DFT results

bct Si in I4/mmm, #139 was studied in DFT-r2SCAN, where its V/N equals 21.3 Å³/atom. Experimentally, Si (Fd-3m) has a volume of 20.02 Å³/atom (298 K, diffraction).
Within DFT-PBEsol, ordered CaSe0.5Te0.5 in R3m, #160 is found to have a V/N of 38.5 Å³/atom.